DFT results

Task: estimate the r2SCAN result for Zr2TiGa in No. 123 (on the lattice of Zr2TiSn).
Answer: average DOS within approximately ±0.2 eV of the Fermi level 1.011 states/eV per atom, orientationally averaged unscreened plasma frequency 3.620 eV, ωp (basal plane) 3.734 eV, ħω_p,c 3.381 eV, orientation-averaged ρλ product 12.57 10⁻¹⁶ Ω m² and ρ0λ within the basal plane 11.97 10⁻¹⁶ Ω m²

Task: estimate the LDA result for Pb2CaBiBr2Cl in No. 123.
Answer: average DOS within approximately ±0.2 eV of the Fermi level 0.204 states/eV per atom, Hill-averaged shear modulus GH 13.49 GPa, isotropic Young's modulus in the Voigt–Reuss–Hill (VRH) scheme 36.09 GPa, single-crystal elastic constant C11 82.20 GPa, single-crystal elastic constant C12 18.56 GPa and single-crystal elastic constant C13 12.86 GPa

Q: What does MS1 give for Zr2CSb in No. 194?
A: The average DOS within approximately ±0.2 eV of the Fermi level is 0.483 states/eV per atom.

Q: What does rMS-RPBEl give for CoCN2 in No. 194 (-2% biaxial strain in the (0001) plane)?
A: The average DOS within approximately ±0.2 eV of the Fermi level is 0.339 states/eV per atom, the ΔE vs. the undeformed cell is 5.617 meV/atom and the ⟨σ∥⟩ (tension positive) is -4.580 GPa.

Q: What does OFR2 give for Ga2NP in P3m1 (+1.2% biaxial strain in the (10-10) plane) (remark: doubtful: the average over energy may be far from the value at the Fermi level itself, and can even change the other way)?
A: The average DOS within approximately ±0.2 eV of the Fermi level is 0.084 states/eV per atom.

Task: estimate the LDA result for NbV2SiC4 in No. 156.
Answer: average DOS within approximately ±0.2 eV of the Fermi level 0.640 states/eV per atom

Task: estimate the LDA result for YAlSi2 in P-3m1 (remark: doubtful).
Answer: average DOS within approximately ±0.2 eV of the Fermi level 0.294 states/eV per atom

Q: What does r2SCAN give for L21 TiPd2In?
A: The average DOS within approximately ±0.2 eV of the Fermi level is 0.803 states/eV per atom, the Fermi velocity averaged over the Fermi surface is 3.200 10⁵ m/s, the orientationally averaged unscreened plasma frequency is 3.850 eV and the orientation-averaged ρλ product is 11.80 10⁻¹⁶ Ω m².

Task: estimate the PBEsol result for CsLiO2Cl in No. 8.
Answer: average DOS within approximately ±0.2 eV of the Fermi level 0.845 states/eV per atom, Hill-averaged shear modulus GH 5.37 GPa, isotropic Young's modulus in the Voigt–Reuss–Hill (VRH) scheme 14.53 GPa, Poisson's ratio νH in the Hill approximation 0.354, longitudinal sound speed in the polycrystalline material 2.828 km/s and polycrystalline shear wave velocity 1.346 km/s

Task: estimate the vdW-DF result for δ-AuSn (-2.4% biaxial strain in the (0001) plane).
Answer: average DOS within approximately ±0.2 eV of the Fermi level 0.381 states/eV per atom, Fermi velocity averaged over the Fermi surface 10.86 10⁵ m/s and ⟨σ∥⟩ (tension positive) -1.711 GPa

Q: What does HISS give for Co3Ni in Pm-3m (at 4.5 GPa)?
A: The average DOS within approximately ±0.2 eV of the Fermi level is 0.362 states/eV per atom, the spin polarization P close to the Fermi level is -36.48 % and the maximum local spin moment is 2.185 μ_B.

Task: estimate the r2SCAN+rVV10 result for ZrFeNiSi2 in I-4m2.
Answer: average DOS within approximately ±0.2 eV of the Fermi level 0.491 states/eV per atom

Task: estimate the r2SCAN result for AuCu5 in P-62m (on the lattice of AuZn5).
Answer: average DOS within approximately ±0.2 eV of the Fermi level 0.314 states/eV per atom

Q: What does r2SCAN+SOC give for Ir5Pt in No. 65 (+2% biaxial strain in the (001) plane)?
A: The average DOS within approximately ±0.2 eV of the Fermi level is 1.006 states/eV per atom.

Task: estimate the LAK result for Lu2PdAg in No. 123 (+0.5% uniaxial strain along [110]) (remark: doubtful).
Answer: average DOS within approximately ±0.2 eV of the Fermi level 0.521 states/eV per atom and Fermi velocity averaged over the Fermi surface 7.192 10⁵ m/s

Task: estimate the BEEF-vdW result for W2VMo in No. 225.
Answer: average DOS within approximately ±0.2 eV of the Fermi level 0.473 states/eV per atom and Fermi velocity averaged over the Fermi surface 6.681 10⁵ m/s

Task: estimate the PBEsol result for fluorite-type NiSi2 (+6.75% shear strain between [110] and [001]).
Answer: average DOS within approximately ±0.2 eV of the Fermi level 0.318 states/eV per atom, Fermi velocity averaged over the Fermi surface 6.182 10⁵ m/s, ΔE vs. the undeformed cell 14.59 meV/atom and shear component of the stress tensor 5.195 GPa

Q: What does r2SCAN+SOC give for Rh2PtAl in No. 123?
A: The average DOS within approximately ±0.2 eV of the Fermi level is 0.734 states/eV per atom and the Fermi velocity averaged over the Fermi surface is 4.363 10⁵ m/s.

Task: estimate the LDA (VWN) result for NiIr2 in No. 164 (on the lattice of RuIr2).
Answer: average DOS within approximately ±0.2 eV of the Fermi level 1.480 states/eV per atom, Fermi velocity averaged over the Fermi surface 3.513 10⁵ m/s, spin polarization P close to the Fermi level -12.20 % and maximum local spin moment 0.239 μ_B

Q: What does LDA give for VNi2Zn in No. 123?
A: The average DOS within approximately ±0.2 eV of the Fermi level is 0.620 states/eV per atom and the Fermi velocity averaged over the Fermi surface is 3.970 10⁵ m/s.

Q: What does HSE06 give for Zr2InS in No. 160?
A: The average DOS within approximately ±0.2 eV of the Fermi level is 0.421 states/eV per atom and the Fermi velocity averaged over the Fermi surface is 4.890 10⁵ m/s.

Q: What does PBEsol give for C54 TiSi2 in No. 70?
A: The average DOS within approximately ±0.2 eV of the Fermi level is 0.369 states/eV per atom, the orientationally averaged unscreened plasma frequency is 5.155 eV and the orientation-averaged ρλ product is 12.03 10⁻¹⁶ Ω m².
Experimentally, it has a plasma energy of 4.2 eV (optical).

Task: estimate the PBEsol result for Y2Co2In in No. 71 (on the lattice of Y2Ir2In).
Answer: average DOS within approximately ±0.2 eV of the Fermi level 0.876 states/eV per atom, spin polarization P close to the Fermi level 0.24 % and maximum local spin moment 0.487 μ_B

Q: What does r2SCAN give for PdNiCuAl in No. 119?
A: The average DOS within approximately ±0.2 eV of the Fermi level is 0.266 states/eV per atom, the Fermi velocity averaged over the Fermi surface is 8.571 10⁵ m/s, the orientationally averaged unscreened plasma frequency is 6.543 eV, the ωp (basal plane) is 5.502 eV, the ħω_p,c is 8.238 eV and the orientation-averaged ρλ product is 10.20 10⁻¹⁶ Ω m².

Q: What does rMS-RPBEl give for TaAu5 in No. 123?
A: The average DOS within approximately ±0.2 eV of the Fermi level is 0.441 states/eV per atom.

Q: What does LDA give for CGeSi4 in Cm?
A: The average DOS within approximately ±0.2 eV of the Fermi level is 0.068 states/eV per atom.

Task: estimate the HSE06 result for Au2Cu2SnSb in No. 107 (-2% biaxial strain in the (001) plane).
Answer: average DOS within approximately ±0.2 eV of the Fermi level 0.278 states/eV per atom, ΔE vs. the undeformed cell 5.417 meV/atom and ⟨σ∥⟩ (tension positive) -1.999 GPa

Task: estimate the vdW-DF2 result for MnCoZn4 in P4/mmm.
Answer: average DOS within approximately ±0.2 eV of the Fermi level 0.523 states/eV per atom, spin polarization P close to the Fermi level -18.98 % and maximum local spin moment 2.446 μ_B

Task: estimate the HSEsol result for Sc2ZrAg3 in P4/mmm.
Answer: average DOS within approximately ±0.2 eV of the Fermi level 0.714 states/eV per atom

Task: estimate the OFR2 result for BaCu4As2 in No. 65 (at 10 GPa).
Answer: average DOS within approximately ±0.2 eV of the Fermi level 0.365 states/eV per atom

Task: estimate the optB88-vdW result for SrPdCuZn in R3m.
Answer: average DOS within approximately ±0.2 eV of the Fermi level 0.422 states/eV per atom and Fermi velocity averaged over the Fermi surface 6.750 10⁵ m/s

Task: estimate the PBEsol result for CuAl2-type Fe2B.
Answer: average DOS within approximately ±0.2 eV of the Fermi level 0.834 states/eV per atom, spin polarization P close to the Fermi level -9.79 % and maximum local spin moment 1.697 μ_B
As measured, it has an ordered moment of 1.9 μB (tetragonal CuAl2-type, for Fe).